Simulation summary

Task: estimate the DFT-PBEsol result for a (100)-oriented Pd2GeSi surface [P21] (4.9 Å film).
Answer: vacuum work function 4.58 eV

Q: What does WC give for a thin film exposing the (010) face of SnIn (about 10 Å thick ({110} on the underlying cubic axes), with Tl for the outermost In)?
A: The vacuum work function is 3.63 eV.

When TaN (phase not stated) is measured, the work function is 4.3 eV (film, approximate, gate metal).
Task: estimate the r2SCAN+SOC result for a (11-20)-oriented theta-TaN surface (7.4 Å film).
Answer: vacuum work function 4.58 eV

Task: estimate the r2SCAN+rVV10 result for a (010)-oriented W2VCN2 surface [Amm2] (4.3 Å film).
Answer: vacuum work function 4.40 eV

In the lab, MoN (phase not stated) shows a work function of 5.33 eV (capacitor top electrode material).
Q: What does DFT (LDA) give for a (11-20)-oriented MoN surface [P63/mmc] (5.7 Å film)?
A: The vacuum work function is 4.30 eV.

Task: estimate the DFT-PBEsol result for a (010)-oriented Sb4Se3Te3 surface [C2/m] (6.2 Å film).
Answer: vacuum work function 4.79 eV

Q: What does rSCAN give for a (100)-oriented NiPdGeSi surface [Pmn21] (5.2 Å film)?
A: The vacuum work function is 4.62 eV.

Q: What does optB88-vdW give for a freestanding sheet of ReMoS4 [Pmma] (2 layers)?
A: The vacuum work function is 4.60 eV.

Task: estimate the DFT-PBEsol result for a (10-10)-oriented AgCoSb2 surface [P-3m1] (7.0 Å film).
Answer: vacuum work function 4.60 eV

Task: estimate the DFT-PBEsol result for a (100)-oriented Zn2CaGe2 surface [P4/nmm] (6.3 Å film).
Answer: vacuum work function 4.21 eV

Q: What does DFT-PBE give for a (010)-oriented Sn2AgCo surface [Pmn21] (6.9 Å film)?
A: The vacuum work function is 4.40 eV.

Task: estimate the DFT-PBE result for a (111) film of Pt (about 9 Å thick).
Answer: vacuum work function 5.67 eV

Task: estimate the PBE+D3(BJ) result for a freestanding sheet of SnZrS2Se2 [Pm] (1 layer) (remark: doubtful).
Answer: vacuum work function 6.02 eV

Task: estimate the DFT (LDA) result for a (11-20)-oriented CdSiAs2 surface [R3m] (6.2 Å film).
Answer: vacuum work function 5.15 eV

Task: estimate the DFT (LDA) result for a (001)-oriented IrBa2O4 surface [I4/mmm] (6.5 Å film).
Answer: vacuum work function 2.26 eV

Task: estimate the rVV10 result for a (100)-oriented In2Sc2YN5 surface [C2/m] (9.5 Å film).
Answer: vacuum work function 5.26 eV

Q: What does revPBE give for the (11-20) surface of Si2CGe [R3m] (5.3 Å film)?
A: The vacuum work function is 4.89 eV.

Q: What does DFT-PBE give for a (11-20)-oriented MoNbN2 surface [P63/mmc] (4.3 Å film)?
A: The vacuum work function is 3.76 eV.

Q: What does DFT (LDA) give for a (100)-oriented gamma-CuTi surface [P4/nmm] (7.8 Å film)?
A: The vacuum work function is 3.30 eV.

Task: estimate the DFT-PBE result for Cl substituting for Te (next to 2 Bi and 1 Sb) in a sheet of BiSbTe3 (1 in 12) (remark: doubtful).
Answer: vacuum work function 4.51 eV

When TaS2 (P63/mmc) is measured, the work function is 5.6 eV.
Task: estimate the DFT (LDA) result for a freestanding sheet of 2H-TaS2 [P63/mmc] (2 layers).
Answer: vacuum work function 6.21 eV

Q: What does DFT-PBEsol give for a (111)-oriented Bi3Sr surface [Pm-3m] (11.5 Å film)?
A: The vacuum work function is 3.74 eV.

Task: estimate the DFT-PBEsol result for a (0001) film of Ti (about 14 Å thick, with Ag for the outermost Ti).
Answer: vacuum work function 3.92 eV

Q: What does DFT-PBE give for the (0001) surface of Li3Ga2 [R-3m] (9.2 Å film)?
A: The vacuum work function is 4.16 eV.